{"compound": "CsOH·2H2O", "space_group": "I4mm, No. 107", "method": "r2SCAN+rVV10", "formation energy [eV per atom]": -1.2}
{"compound": "Lu2Ni15Zn2", "space_group": "R-3m, No. 166", "method": "DFT (r2SCAN)", "bulk modulus [GPa]": 175}
{"compound": "Mn2Cl5", "space_group": "P21", "method": "r2SCAN+U+rVV10", "density [g/cm³]": 2.99, "energy above competing phases [meV/atom]": 25}
{"compound": "Pb4SnSe5", "space_group": "R-3m", "method": "hybrid DFT (HSE06)", "calculated band gap [eV]": 0.5}
{"compound": "TiRuS2I2", "space_group": "Imm2", "method": "hybrid DFT (HSE06)", "calculated least direct gap [eV]": 1.48}
{"compound": "AcCuGe", "space_group": "P63/mmc, No. 194", "method": "DFT (r2SCAN)", "calculated band gap [eV]": 0.0}
{"compound": "simple cubic Bi", "space_group": "Pm-3m", "method": "r2SCAN+rVV10", "formation energy [eV per atom]": 0.1}
{"compound": "Heusler ScAu2Al", "method": "DFT (r2SCAN)", "calculated band gap [eV]": 0.0, "expt.": "band gap 0 eV (a metal, no gap)"}
{"compound": "InPO4·H2O", "space_group": "P-1", "method": "r2SCAN+rVV10", "density [g/cm³]": 4.17, "energy above competing phases [meV/atom]": -8, "cohesive energy [eV/atom]": 4.70, "expt.": "density 4.088 g/cm³ (triclinic, calculated from X-ray cell)"}
{"compound": "scheelite-type NaReO4", "method": "r2SCAN+rVV10", "density [g/cm³]": 5.68, "energy above competing phases [meV/atom]": -191, "cohesive energy [eV/atom]": 5.42, "expt.": "density 5.24 g/cm³"}
{"compound": "Sc5MnSi2", "space_group": "Cmcm", "method": "DFT-PBE", "largest atomic moment [μB]": 2.35, "magnetisation [T]": 0.00, "size of the spin polarisation at Fermi level [%]": 0.0, "lead of parallel spins over the best other order [meV per magnetic atom]": -18}
{"compound": "NiMn2Cr2O8", "space_group": "P1, No. 1", "method": "DFT (r2SCAN)", "calculated band gap [eV]": 0.9}
{"compound": "SiH3(NH2)", "space_group": "Cmc21, No. 36", "method": "r2SCAN+D4", "volume [Å³ per atom]": 10}
{"compound": "Tl3CrBrCl4", "space_group": "I4/mcm, No. 140", "method": "r2SCAN+U+rVV10", "largest atomic moment [μB]": 3.33, "magnetisation [T]": 0.00, "lead of parallel spins over the best other order [meV per magnetic atom]": -3}
{"compound": "RbInTe2", "space_group": "I4/mcm, No. 140", "method": "DFT (r2SCAN)", "formation energy [eV per atom]": -0.9}
{"compound": "TiTaO4", "space_group": "C2, No. 5", "method": "r2SCAN+U", "largest atomic moment [μB]": 0.68}